SnSi4C5 (space group P3m1, #156), under biaxial strain of +1.5% in the (0001) plane by GFN1-xTB (tight binding) → V/N 11.9 Å^3/atom
3R-MoSSe (space group R3m, #160) by PBE+D3(BJ) → V/N 18.3 Å^3/atom
Cu3O4 (space group I41/amd, #141) by PET-OMat-S (machine-learned potential) (remark: doubtful: it relaxed to a cell whose proportions differ from the given one's by over 8%) → V/N 11.1 Å^3/atom
HfWN2 (space group P-6m2, #187) by GGA-PBE → V/N 11.0 Å^3/atom
CrMoN2 (space group P3m1, #156), ε_[1-100] = -2%, uniaxial by GGA-PBE → V/N 9.1 Å^3/atom
Hf2ZrGeO8 (space group P2/m, #10), under biaxial strain of -0.5% in the (001) plane by GGA-PBEsol → V/N 11.7 Å^3/atom
WRuIrCo (space group Pmmm, #47), ε_[100] = +1.5%, uniaxial by MACE-MPA-0 (machine-learned potential) → V/N 13.7 Å^3/atom
HfTaAl3C4 (space group P-6m2) by GGA-PBEsol → V/N 11.3 Å^3/atom
Co3Cu3Sn2 (space group R3m, #160) by PET-OMat-S (machine-learned potential) → V/N 13.7 Å^3/atom
ζ′-Au5Sn by PET-MAD-S 1.6 (machine-learned potential) → V/N 18.6 Å^3/atom [expt.: volume = 17.88 Å³/atom (diffraction)]
IrNiSi (space group P63/mmc, #194) by GGA-PBEsol → V/N 12.0 Å^3/atom
HfTiSi4 (space group Amm2, #38), ε_[001] = -0.5%, uniaxial by PET-MAD-S 1.6 (machine-learned potential) → V/N 15.1 Å^3/atom
Ti3Hf3C4Si2 (space group P3m1, #156) by GGA-PBEsol → V/N 13.0 Å^3/atom
Ba2ZrTiO6 (space group P4mm, #99) by SevenNet-0 (machine-learned potential) → V/N 14.3 Å^3/atom
MgTaNbO6 (space group P-421m, #113), under biaxial strain of +1.5% in the (100) plane by SevenNet-l3i5+D3(BJ) (machine-learned potential) → V/N 11.8 Å^3/atom
A15 Nb3Al (space group Pm-3n, #223) by PET-OMat-S (machine-learned potential) → V/N 17.7 Å^3/atom